DFT results

At the DFT (PBEsol) level, ilmenite-type LiTaO3 in R-3 shows a formation energy of -2.7 eV/atom. As measured, LiTaO3 (rhombohedral, R3c) has a formation enthalpy of -2.935 eV/atom (powder, 298 K, oxide melt solution calorimetry with thermochemical cycle).
According to DFT (PBE), Sn3CGe2 in P3m1 has a formation energy of 0.5 eV/atom.
According to PET-MAD-S 1.6 (machine-learned potential), Al3GaScYN6 in C2 has a formation energy of -1.4 eV/atom.
At the r²SCAN+D4 level, a sheet of BiSb3Te6 in Pm (1 layer) (remark: doubtful: it includes the strain energy of another functional's geometry) shows a formation energy of -0.1 eV/atom.
At the SCAN level, InAl5P6 in Cm (remark: doubtful: it includes the strain energy of another functional's geometry) shows a formation energy of -0.7 eV/atom.
According to DFT (PBEsol), Zr3Hf in P-6m2 has a formation energy of 0.0 eV/atom.
At the PET-MAD-S 1.6 (machine-learned potential) level, Nb2Mo2HfC5 in Imm2 shows a formation energy of -0.5 eV/atom.
At the DFT (PBE) level, ZrNbSi2 in R-3m shows a formation energy of -0.5 eV/atom.
At the WC level, Zr6CN5 in C2/m (remark: doubtful: it includes the strain energy of another functional's geometry) shows a formation energy of -2.0 eV/atom.
At the DFT (PBEsol) level, RbCs2I3 in I4/mmm shows a formation energy of -1.7 eV/atom.
At the DFT (PBE) level, SnGeSi2O8 in P1 shows a formation energy of -2.1 eV/atom.
At the MACE-MPA-0 (machine-learned potential) level, a nanosheet of ReNa2IBr5 shows a formation energy of -1.0 eV/atom.
At the DFT (PBE) level, SnGeO4 in P2_1/c (remark: doubtful: it includes the strain energy of another functional's geometry) shows a formation energy of -1.3 eV/atom.
At the PBE+D3(BJ) level, In4Te2SeS in Pm shows a formation energy of -0.4 eV/atom.
At the RPBE level, NiSi2 in Fm-3m (remark: doubtful: it includes the strain energy of another functional's geometry) shows a formation energy of -0.3 eV/atom. In experiments on it, the formation enthalpy is -86.5 kJ/mol (298 K).
At the SCAN level, Bi3Pt4Sb5 in R3 (remark: doubtful: it includes the strain energy of another functional's geometry) shows a formation energy of -0.5 eV/atom.
According to DFT (PBE), calcite-type InBO3 has a formation energy of -2.0 eV/atom.
According to PET-OMat-S (machine-learned potential), LiNa3Br2Cl2 in Cmm2 has a formation energy of -1.8 eV/atom.
According to r2SCAN meta-GGA, ZrTiN2 in P4/mmm (remark: doubtful: it includes the strain energy of another functional's geometry) has a formation energy of -1.9 eV/atom.
At the DFT (PBE) level, NbTaSc2O8 in Cm shows a formation energy of -3.0 eV/atom.
At the DFT (PBE) level, Sn2HfGeO8 in P2/m shows a formation energy of -2.0 eV/atom.
At the DFT (PBEsol) level, Au5AgPt6 in I4mm shows a formation energy of 0.0 eV/atom.
At the DFT-LDA level, GeSiO4 in C222_1 (remark: doubtful: it includes the strain energy of another functional's geometry) shows a formation energy of -2.5 eV/atom.
At the DFT (PBE) level, Ge4BiSb3Te10 in Pm shows a formation energy of -0.1 eV/atom.
According to PET-OMat-S+D3(BJ) (machine-learned potential), Bi2InSbS6 in Cm has a formation energy of -0.4 eV/atom.
According to DFT (PBEsol), AgLaSb2 in P4/nmm has a formation energy of -0.8 eV/atom.
At the DFT-LDA level, AlIn3N2P2 in R3m shows a formation energy of -0.2 eV/atom.
At the DFT (PBE) level, CoCO3 in R-3c (remark: not the ground state) shows a formation energy of -1.1 eV/atom. Experiment gives it a formation enthalpy of -713 kJ/mol (298 K).
According to DFT-LDA, Sc4O3S3 in R32 (remark: doubtful: it includes the strain energy of another functional's geometry) has a formation energy of -2.8 eV/atom.
At the r2SCAN meta-GGA level, Rb2Al2As2O7 in Imm2 shows a formation energy of -2.3 eV/atom.
At the r²SCAN+rVV10 level, FeBi2ScO6 in R3 (remark: not the ground state) shows a formation energy of -2.1 eV/atom.
At the WC level, Ni2FeMn in Pmmm (remark: doubtful: it includes the strain energy of another functional's geometry) shows a formation energy of 0.2 eV/atom.